Computed values

Hf₂Zr₃Rh₃(100) slab (space group Immm, No. 71), d_slab = 8.5 Å by HSEsol -> computed VBM–CBM gap 0.00 eV
HfAuAl (space group P6̄2m, No. 189) by AM05 -> computed VBM–CBM gap 0.00 eV
Ce₂In (space group P6₃/mmc, No. 194) by GGA-PBEsol -> computed VBM–CBM gap 0.00 eV
RuPS (space group P2₁/c, No. 14) by r2SCAN meta-GGA -> computed VBM–CBM gap 0.77 eV
Bi2SSe2 (space group Pnma), (010) surface, 8.1 Å film by HSE12 -> computed VBM–CBM gap 2.53 eV
PbSnSSe(112̄0) slab (space group R3m, No. 160), d_slab = 4.2 Å by r²SCAN+rVV10 (remark: doubtful: the cells may differ in a second way, such as a distortion that only some of them made, so their differences needn't come from the stated change) -> computed VBM–CBM gap 1.51 eV
matlockite-type BaFI (space group P4/nmm), (100) surface, 11.5 Å film by HSE06 hybrid DFT -> computed VBM–CBM gap 4.51 eV
HfTiNbSi₆(110) slab (space group Imm2, No. 44), d_slab = 9.1 Å by HSE06 hybrid DFT -> computed VBM–CBM gap 0.00 eV
magnesium metagermanate (MgGeO₃) (space group Cm, No. 8) by HSE06@PBE -> computed VBM–CBM gap 2.00 eV; vs experimental value: MgGeO3 (Pbca): optical gap = 5.68 eV (polycrystal, 295 K, diffuse reflectance)
Cd₆S₂SeTe₃ (space group Cm, No. 8) by revPBE0 -> computed VBM–CBM gap 1.99 eV
Fe₂Pd₆Ag, (001)-oriented film, thickness t ≈ 8 Å (ordered-cell indices) by HSE12s -> computed VBM–CBM gap 0.00 eV
LaPdCuSn2 (space group P21/m), (010) surface, 11.1 Å film by GGA-PBEsol -> computed VBM–CBM gap 0.00 eV